DFT results

| compound | space group | case | functional | remark | result | measured |
|---|---|---|---|---|---|---|
| NbTa3O8 | Immm | - | PBE | doubtful: it includes the strain energy of another functional's geometry | ΔE_f -2.61 eV per atom | - |
| Cu3AsS4 | Pmn21 | +1% biaxial strain in the (001) plane | PBE+D3(BJ) | - | V/N 18.3 Å^3/atom | unstrained Cu3AsS4 (Pmn21): volume = 18.27 Å³/atom (diffraction) |
| Li2GeTeO6 | R3 | - | LAK | - | V/N 9.5 Å^3/atom | - |
| AlN | Fm-3m | - | PW91 | - | calculated band gap E_g 4.42 eV | AlN (2H, P63mc): band gap = 6.2 eV (300 K) |